DFT results

HSE06 predicts that L12 titanium trialuminide (No. 221) (+1% biaxial strain in the (001) plane, other dimensions held) has a D(E) averaged from about 0.2 eV below to about 0.2 eV above E_F of 0.501 states/eV per atom, an average Fermi velocity of 5.799 10⁵ m/s, an elastic strain energy of 2.503 meV/atom and an average in-plane normal stress (+ tensile, − compressive) of 2.583 GPa. r2SCAN+rVV10 gives tetragonal MoNi2Al intermetallic (No. 123) (on the lattice of MoRu2Al) a D(E) averaged from about 0.2 eV below to about 0.2 eV above E_F of 1.054 states/eV per atom and an average Fermi velocity of 3.186 10⁵ m/s. WC predicts that cubic indium arsenide (No. 205) has a cell volume per atom of 26 A^3/atom. When InAs (F-43m) is measured, the volume is 27.79 Å³/atom (diffraction). GGA-PBEsol predicts that orthorhombic WTi3Si4 (tungsten titanium silicide) (No. 25) has a ΔH_f of -0.5 eV atom⁻¹. r2SCAN+D3(BJ) predicts that hexagonal RbCaCO3F (No. 187) (on the lattice of RbSrCO3F) has a minimum optical phonon frequency ω_min at the Γ point (imaginary modes negative) of -87.69 cm⁻¹, a relative permittivity ε_r (electronic contribution, averaged over directions) of 2.305, a long-wavelength refractive index n_∞ averaged over polarisation directions of 1.518 and a birefringence Δn (n_e − n_o) of -0.111. r²SCAN gives hexagonal NaLuO2 (sodium lutetium oxide) (No. 194) (+2% uniaxial strain along [1-100], other dimensions held) a computed band gap of 4.0 eV. HSE06 gives monoclinic Sr3Al2As3P (No. 5) a shortest bond length from As to its first coordination sphere of 2.466 Å and a distance from arsenic to the furthest atom in its first coordination sphere of 2.530 Å. optB88-vdW gives monoclinic TaW2MoP4 (tantalum tungsten molybdenum phosphide) (No. 5) a cell volume per atom of 15 A^3/atom. HSE06 predicts that rhombohedral Ca2PAt (No. 166) has a computed band gap of 2.5 eV. HSE06 gives rhombohedral MgLu2HfO6 (magnesium lutetium hafnium oxide) (No. 148) a computed smallest valence-to-conduction band gap at the same k-point of 6.038 eV and a harmonic mean of the directional hole effective masses of 3.196 m0. HSE06 predicts that Mn2CoSn (F-43m) has a total magnetic moment per atom of 2.3 μ_B/atom. Experimentally, it has a saturation moment per atom of 0.745 μB (polycrystal, 5 K, SQUID). HSE06 gives rhombohedral La2Rh3Al intermetallic (No. 166) a computed band gap of 0.0 eV. MS0 gives Cs2Se (Fm-3m) a ΔH_f of -1.2 eV atom⁻¹. r2SCAN+D3(BJ)-ATM predicts that orthorhombic Y2AlN3 (yttrium aluminum nitride) (No. 71) (+1.6% biaxial strain in the (010) plane) (remark: without LO-TO splitting) has a highest-frequency Γ mode without LO–TO splitting of 575 cm⁻¹. r²SCAN predicts that Rb2LiAlF6 (P-3m1) has a minimum optical phonon frequency ω_min at the Γ point (imaginary modes negative) of 48.54 cm⁻¹. LDA gives tetragonal Zn2GaPN4 (No. 82) a ΔH_f of -0.8 eV atom⁻¹.